First-principles data

formula; symmetry; system; theory; remark; ω_max(Γ) [1/cm]; observed
Cu2TeI6; R-3; -; PET-MAD-S 1.6+D3(BJ) (machine-learned potential); without LO-TO splitting; 182; -
MgHfIrGa; F-43m; -; r²SCAN; without LO-TO splitting; 307; -
VMoSi2C4; P3m1; at 4 GPa; PET-OMAD-S (machine-learned potential); without LO-TO splitting; 867; -
AgAu₂TeSe₃I; Cm; -; GGA-PBEsol; without LO-TO splitting; 213; -
InGaSe2; P3m1; -; HSE06+D3; without LO-TO splitting; 272; -
Hg₄Cd₃Se₂Te₅; R3m; -; Stillinger-Weber (force field); without LO-TO splitting; 236; -
InGaAsBi; P3m1; -; HSE; without LO-TO splitting; 237; -
Pb₂MgN₆C₆O₆; R-3; cell parameters taken from Ba₂MgN₆C₆O₆; r²SCAN; without LO-TO splitting; 1527; -
In₂GeTe; I-42d; biaxially strained by +1.6% in the (001) plane; PET-MAD-S 1.6 (machine-learned potential); without LO-TO splitting; 237; -
CuAu-ordered CuInS2; P-4m2; -; SevenNet-l3i5+D3(BJ) (machine-learned potential); without LO-TO splitting; 302; CuInS2 (I-42d): highest zone-centre phonon 328 cm⁻¹ (infrared spectroscopy)
Nb3V2Cr; Cmmm; -; GGA-PBEsol; without LO-TO splitting; 264; -
Rb₂SeCl₄IBr; I4mm; biaxially strained by +1.2% in the (110) plane; GGA-PBEsol; without LO-TO splitting; 264; -
AgPSe; Pnma; -; PET-MAD-S 1.6 (machine-learned potential); without LO-TO splitting; 405; -
HfPt2Si2; I4/mmm; -; HSE; without LO-TO splitting; 559; -
ordered In₀.₆Ga₀.₄P₀.₄Sb₀.₆; R3m; uniaxial [0001] strain of -0.5%; r²SCAN; without LO-TO splitting; 321; -
Cd₃SeTe₂; P-3m1; -; GGA-PBEsol; without LO-TO splitting; 136; -